Simulation summary

[r2SCAN] palladium aluminum silicide (Pd5Al2Si) (Pbam): R(450 nm) = 48 %, R(550 nm) = 51 %, R(633 nm) = 54 %, R(650 nm) = 56 %
[r2SCAN] intermetallic Ag2Au3Sn2 (C2/m): N(E_F) = 0.33 per eV per atom
[r2SCAN] Cu4TeSe3 (Pmn21): theoretical energy gap including spin-orbit interaction = 0.00 eV
[r2SCAN] Ni2AsP (P21/c): interband imaginary permittivity ε″ at 3 eV = 15, interband imaginary permittivity ε″ at 5 eV = 10
[r2SCAN] MgZr3Al (Cmcm): color coordinate L* = 80, a* coordinate in CIELAB color space = -1, b* value = 4, CIE 1976 a,b chroma = 4
[r²SCAN+rVV10] lithium strontium mercury antimonide (Li3Sr2HgSb4) (P-4m2): Sr 4d partial density of states at the Fermi level per eV per Sr atom = 0.033, Hg 5d partial density of states at the Fermi level per eV per Hg atom = 0.001, Sb 5s partial density of states at the Fermi level per eV per Sb atom = 0.017, Sb 5p partial density of states at the Fermi level per eV per Sb atom = 0.14
[r2SCAN] K3La(BO3)2 (Pnnm): abs(C_Q) for B = 2.62 MHz, highest-frequency B NQR line = 1.31 MHz
[r2SCAN] AgTeO4 (P21/c): principal component of the electric field gradient at the silver site = -5.09 ×10²¹ V/m², (V_xx − V_yy)/V_zz at the Ag site = 0.87, principal component of the electric field gradient at the tellurium site = -17.1 ×10²¹ V/m², (V_xx − V_yy)/V_zz at the Te site = 0.20
[r²SCAN+U] lanthanum copper oxide (La2Cu2O5) (P42/m): closest Cu–O contact distance = 1.97 Å, closest La–O contact distance = 2.37 Å
[r2SCAN] intermetallic Ca3Ni8Au (R3m): plasma frequency = 2.50 eV, Fermi velocity v_F (rms) = 2.16 ×10⁵ m/s, ρλ = 20.5 ×10⁻¹⁶ Ω m², minimum plasma energy ħω_p = 2.06 eV, maximum Drude plasma frequency = 2.70 eV, ρλ product along the best axis = 18.2 ×10⁻¹⁶ Ω m²
[r²SCAN+rVV10] C4H10BClN2O (P-1): abs(C_Q) for O = 15.6 MHz, highest-frequency O NQR line = 4.15 MHz, principal component of the electric field gradient at the chlorine site = 34.7 ×10²¹ V/m², (V_xx − V_yy)/V_zz at the Cl site = 0.00, abs(C_Q) for Cl = 68.5 MHz, highest-frequency Cl NQR line = 34.2 MHz
[r2SCAN] intermetallic V2Co2Zn (P4/mbm): largest sphere-integrated spin magnetic moment = 0.75 μ_B, avg. spin splitting (VBM − 1 eV to VBM) = 0.054 eV, average spin splitting in the lowest 1 eV of unoccupied states = 0.057 eV, max. current spin polarization P_max = 9 %
[r²SCAN shifted to the HSE06 gap] Na4ZnTeO6 (C2): lowest photon energy with direct absorption coefficient α_dir ≥ 1 μm⁻¹ = 4.87 eV, theoretical absorption threshold measured from the band-gap energy = 0.82 eV, lowest photon energy with direct absorption coefficient α_dir ≥ 10 μm⁻¹ = 5.25 eV, direct contribution to the absorption coefficient at 589 nm = 0.00 per μm, theoretical maximum power conversion efficiency of a 0.5 μm thick solar cell from direct absorption = 0.0 %
[r²SCAN+rVV10] SrEuBr2F2 (P4mm): in-plane electron effective mass m*_ab = 0.46 m_e, m_e*[001] = 1.0 m_e
[r2SCAN] intermetallic LiLa4Cd3 (I4/mmm): color coordinate L* = 79, a* coordinate in CIELAB color space = 2, b* value = -2, CIE 1976 a,b chroma = 2
[r²SCAN+rVV10] sodium silver gold telluride (Na2AgAuTe2) (P-6m2): closest Ag–Te contact distance = 2.71 Å, closest Au–Te contact distance = 2.71 Å, closest Na–Ag contact distance = 3.38 Å
[r²SCAN+SOC] zirconium tin sulfide (ZrSnS3) (P21/m): band gap E_g including spin-orbit coupling (r2SCAN) = 0.29 eV; vs expt.: ZrSnS3 (Pnma): band gap = 1.16 eV (powder, optical measurement)
[r2SCAN] cesium rubidium scandium fluoride (Cs2RbScF6) (Fm-3m): F 2p electron count per atom (filled states) = 5.7, centroid of the occupied F 2p PDOS (E_VBM = 0) = -0.70 eV
[r2SCAN] V5Mo4Al (P4/mmm): principal component of the electric field gradient at the aluminum site = -1.41 ×10²¹ V/m², (V_xx − V_yy)/V_zz at the Al site = 0.00, abs(C_Q) for Al = 5.01 MHz, highest-frequency Al NQR line = 1.50 MHz
[r2SCAN] PtCrRhO6 (P-31c): average volume of platinum atoms by Bader partitioning = 11.9 Å³, average volume of chromium atoms by Bader partitioning = 6.7 Å³, average volume of rhodium atoms by Bader partitioning = 11.0 Å³, average volume of oxygen atoms by Bader partitioning = 10.1 Å³
[r2SCAN] antiperovskite Nd3AlC: 400–700 nm absorption cross section per volume of a sphere in water in the small-particle limit = 15 μm²/μm³, 700–1350 nm absorption cross section per volume of a sphere in water in the small-particle limit = 5.7 μm²/μm³
[r2SCAN] intermetallic Mg3Ag4Zn2In2 (P-3m1): average volume of magnesium atoms by Bader partitioning = 6.7 Å³, average volume of silver atoms by Bader partitioning = 24.8 Å³, average volume of zinc atoms by Bader partitioning = 18.8 Å³, average volume of indium atoms by Bader partitioning = 24.7 Å³
[r2SCAN] scandium molybdenum sulfide (ScMo6S8) (R-3) (remark: metallic, and in good metals electrons carry most of the heat): ratio of bulk modulus to shear modulus = 2.47, longitudinal sound velocity = 5.20 km/s, transverse wave speed c_T = 2.67 km/s, average speed of sound = 2.99 km/s, T_Debye = 341 K, minimum lattice thermal conductivity = 0.86 W/(m K)
[r2SCAN] rubidium protactinium neptunium oxide (Rb4Pa3NpO12) (Im-3m): magnitude of m_s(Np) with SOC = 1.71 μ_B